In the lab, Cu2ZnSnS4 (I-4) shows a volume of 20.02 Å³/atom (293 K, diffraction). MACE-MPA-0 (machine-learned potential) gives CZTS (Cu2ZnSnS4) (space group I-4) a volume of 20.4 Å³ per atom.
DFT-PBE gives CoZn (space group P-6m2) a volume of 12.3 Å³ per atom.
MACE-MPA-0 (machine-learned potential) gives InAlO3 (space group I4/mcm) a volume of 10.2 Å³ per atom.
DFT-PBEsol gives SrCa3Si8 (space group C222) (-2.4% strain applied along the [010] axis) a volume of 20.6 Å³ per atom.
PET-OMAD-S (machine-learned potential) predicts that Ga4SbAs2P (space group P-42m) (under biaxial strain of +3% in the (001) plane) has a volume of 24.0 Å³ per atom.
DFT-PBEsol gives Lu2F3Cl3 (space group P-6m2) a volume of 15.7 Å³ per atom.
PET-OMat-S (machine-learned potential) predicts that Cu2In5 (space group I4/mmm) has a volume of 21.8 Å³ per atom.
DFT (LDA) gives AlGa3As4 (space group P1) (42% unlike-species pairs, Cm ordering) a volume of 22.3 Å³ per atom.
DFT-PBEsol predicts that ZrSiC2 (space group R3m) has a volume of 13.1 Å³ per atom.
Stillinger-Weber (force field) predicts that CdHgTe2 (space group P3m1) (+1.5% biaxial strain in the (0001) plane) has a volume of 34.4 Å³ per atom.
PBE+D3(BJ) predicts that NbMoS4 (space group P-6m2) (+1% biaxial strain in the (0001) plane) has a volume of 18.3 Å³ per atom.
Experimentally, K2NaAlF6 (Fm-3m) has a volume of 13.36 Å³/atom (diffraction). PBE+D3 gives dipotassium sodium hexafluoroaluminate (K2NaAlF6) (space group Fm-3m) a volume of 13.9 Å³ per atom.
Experiment gives unstrained ZnS (4-layer polytype, P63mc) a volume of 19.81 Å³/atom (diffraction). DFT-PBE gives 4H-ZnS (space group P63mc) (-0.75% biaxial strain in the (0001) plane) a volume of 19.9 Å³ per atom.
PET-OMat-S (machine-learned potential) predicts that In2GaAlP4 (space group Cm) has a volume of 23.4 Å³ per atom.
rev-vdW-DF2 predicts that CuInSi (space group I4mm) has a volume of 17.4 Å³ per atom.
DFT (r2SCAN) gives TaHfN (space group P4/nmm) a volume of 14.4 Å³ per atom.
DFT-PBE predicts that Al6C3P2 (space group R-3m) has a volume of 14.6 Å³ per atom.
DFT-PBE predicts that Li2MnFeO4 (space group I-4m2) (+1% strain applied along the [110] axis) has a volume of 9.0 Å³ per atom.
r²SCAN+rVV10 gives Cu2ScAlO4 (space group P-3m1) a volume of 11.2 Å³ per atom.
In the lab, GaTe (C2/m) shows a volume of 29.94 Å³/atom (diffraction). PBE+D3(BJ) predicts that ε-gallium telluride (space group P-6m2) has a volume of 29.8 Å³ per atom.
PET-MAD-S 1.6 (machine-learned potential) gives Zr3Ge3N8 (space group C2) a volume of 12.6 Å³ per atom.
DFT-PBEsol gives GeSi2 (space group P3m1) (+2% strain applied along the [0001] axis) a volume of 21.1 Å³ per atom.
DFT-PBEsol gives In3NAsSb (space group P3m1) (under biaxial strain of +1.6% in the (0001) plane) a volume of 25.9 Å³ per atom.
revPBE gives CdPbSi2O7 (space group C2) a volume of 13.4 Å³ per atom.
MACE-MPA-0 (machine-learned potential) gives ZnBi2PbO6 (space group R3) a volume of 14.7 Å³ per atom.
DFT-PBE gives Mo3Fe3AlGe (space group Pm) (+1.6% biaxial strain in the (010) plane) a volume of 14.2 Å³ per atom.
In the lab, ZrGeO4 (I41/a) shows a volume of 10.41 Å³/atom (diffraction). DFT-PBEsol predicts that zirconium germanate (ZrGeO4) (space group P21/c) has a volume of 11.0 Å³ per atom.
In experiments on TaSi2 (P6422), the volume is 14.47 Å³/atom (diffraction). MACE-MPA-0 (machine-learned potential) predicts that tantalum disilicide (TaSi2) (space group Fddd) has a volume of 14.5 Å³ per atom.
Experimentally, Ca2Ta2O7 (Fd-3m) has a volume of 12.67 Å³/atom (diffraction). PW91+U gives cubic pyrochlore calcium pyrotantalate a volume of 13.2 Å³ per atom.
DFT (r2SCAN) predicts that Pb2SnTiO6 (space group P4mm) has a volume of 13.3 Å³ per atom.
DFT (r2SCAN) predicts that ZnCdO2 (space group P4/mmm) has a volume of 11.6 Å³ per atom.
In the lab, ZnO (P63mc) shows a volume of 11.90 Å³/atom (293 K, diffraction). DFT (LDA) gives wurtzite zinc oxide a volume of 11.3 Å³ per atom.